DFT results

When TiVO₄ in P2₁/m, no. 11 is calculated with DFT-HSE06, the computed direct band gap is 2.70 eV.
We ran r2SCAN+rVV10 on CsAgHg₂Si₂Te₆ in P1̄, no. 2 (remark: with most of the surface rearranged) and found that its particle elongation (Gibbs–Wulff construction) is 1.15, its fraction of the Wulff shape covered by the predominant {hkl} family is 26 %, its mean specific surface energy of the Wulff polyhedron is 0.28 J m-2, its formation energy ΔEf for a 5 nm crystallite is -0.218 eV atom⁻¹ and its sphericity (Wulff construction) is 0.89.
We ran DFT-r2SCAN on NaAlSi₂As₄ in I4̄, no. 82 and found that its cell volume per atom is 23 Å³/atom.
When the (112) face of ScC in Pnma, no. 62 is calculated with DFT-r2SCAN, the work function φ is 3.5 eV.
When Mg₂ZnO₃ in P3̄m1, no. 164 is calculated with DFT-r2SCAN, the crystal density is 4.75 g/cc, the energy relative to the most stable decomposition products is 34 meV per atom and the cohesive energy is 4.73 eV atom⁻¹.
When Y₂ZnTe₄ in Pnma, no. 62 is calculated with r2SCAN+rVV10, the cell volume per atom is 33 Å³/atom.
When Sr₃Cd₂As₂Se₂ in R3̄m, no. 166 is calculated with r2SCAN+rVV10, the G-modulus is 32 GPa and the Young modulus is 79 GPa.
When KCoMnTe₂ in Cc, no. 9 is calculated with DFT-r2SCAN, the E_form is -0.6 eV atom⁻¹.
When Hf₃Te₂O₁₂ in Ia3̄d, no. 230 is calculated with DFT-r2SCAN, the net spin moment is 0.0 μ_B/atom.
We ran r2SCAN+D4 on Li₂BiAsS₄ in P2₁, no. 4 and found that its E_form is -0.8 eV atom⁻¹.
When RhPt₄Ga₂ in Ibam, no. 72 is calculated with RPBE (remark: −0.78 eV and −0.53 eV on other faces), the RPBE adsorption energy difference ΔE_H − ΔE_OH is -0.47 eV.
When La4YAu2Bi in C2/m is calculated with r2SCAN+rVV10, the crystal density is 8.60 g/cc, the energy relative to the most stable decomposition products is 59 meV per atom, the cohesive energy is 4.68 eV atom⁻¹ and the electronic density of states at the Fermi level N(EF) is 0.90 per eV per atom.
When SiS₂ in C2, no. 5 is calculated with DFT-r2SCAN, the cell volume per atom is 32 Å³/atom. Experimentally, SiS2 (I-42d) has a volume of 21.34 Å³/atom (diffraction).
We ran DFT-r2SCAN on Pt₁₂Si₅ in P4/n, no. 85 and found that its E_form is -0.6 eV atom⁻¹.
When NiMoN2 in P-6m2 is calculated with DFT-r2SCAN, the cell volume per atom is 11 Å³/atom.
When the (10-13) surface of Y2RhAs2 in P63/mmc is calculated with DFT-r2SCAN, the work function φ is 3.8 eV.
We ran r2SCAN+rVV10 on ScGaS₃ in P31c, no. 159 and found that its E_exf (no vdW term) is 7.9 meV Å⁻².
When CdSnO3 in R3c is calculated with DFT-r2SCAN, the E_form is -1.6 eV atom⁻¹.
When Be₂AlCN in P6₃/mmc, no. 194 is calculated with DFT-r2SCAN, the E_form is -0.7 eV atom⁻¹.
When Rb₃₁Ga(BF₄)₂Br₂₄Cl₆ in R3m, no. 160 is calculated with r2SCAN+rVV10, the E_form is -2.2 eV atom⁻¹.
When α-PbO2-type GeO₂ is calculated with DFT-PBEsol, the G-modulus is 133 GPa and the Young modulus is 337 GPa. Experimentally, GeO2 (amorphous, vitreous) has a shear modulus of 18.1 GPa (298 K) and a Young's modulus of 43.3 GPa (298 K).
We ran DFT-HSE06 on KGe₃P₃ in Pnma, no. 62 and found that its computed band gap Eg is 1.8 eV.
When the (10-2) surface of W2SiS6 in P2 is calculated with r2SCAN+rVV10 (remark: may be polar), the γ_surf is 0.7 J m-2.
When Mg₃Te₂Se in Cc, no. 9 is calculated with HSEsol, the net spin moment is 0.0 μ_B/atom.